orthorhombic thallium gold indium telluride TlAu2InTe4 [#23]; r2SCAN meta-GGA; V/N 34 Å^3/atom
tetragonal strontium rhodium boride SrRh2B2 [#139]; DFT (PBEsol); V/N 16 Å^3/atom; vs expt.: SrRh2B2 (Fddd): volume = 15.02 Å³/atom (diffraction)
1T-TiTe2 [#164]; r2SCAN+D4; V/N 28 Å^3/atom; vs expt.: volume = 26.76 Å³/atom (diffraction)
orthorhombic yttrium copper telluride Y4CuTe4 [#62]; r2SCAN meta-GGA; V/N 28 Å^3/atom
beta-MnO2; r2SCAN meta-GGA; V/N 9 Å^3/atom; vs expt.: volume = 9.25 Å³/atom (diffraction)
cubic K6Mg3As4S16 [#220]; HSE06 hybrid DFT; V/N 27 Å^3/atom
3R-MoS2 [#160]; r2SCAN+rVV10; V/N 18 Å^3/atom; vs expt.: volume = 17.73 Å³/atom (diffraction)
NiSb2O6 [P42/mnm]; r2SCAN+U; V/N 11 Å^3/atom
rhombohedral Be3InPS3 [#160]; r2SCAN+rVV10; V/N 17 Å^3/atom
monoclinic Zn8CrSn3O2N10 [#7]; r2SCAN meta-GGA; V/N 13 Å^3/atom
orthorhombic thallium niobium selenide TlNbSe3 [#36]; r2SCAN+rVV10; V/N 27 Å^3/atom
Na2PbCd3O6 [P3112]; HSE06 hybrid DFT; V/N 13 Å^3/atom